1. Cr2Ru2O11 in Pmmn: r2SCAN+U+rVV10 volume per atom 12.9 Å³/atom
2. pyrochlore-type scandium disilicate: r2SCAN volume per atom 9.1 Å³/atom; vs observed: Sc2Si2O7 (C2/m): volume = 11.47 Å³/atom (diffraction)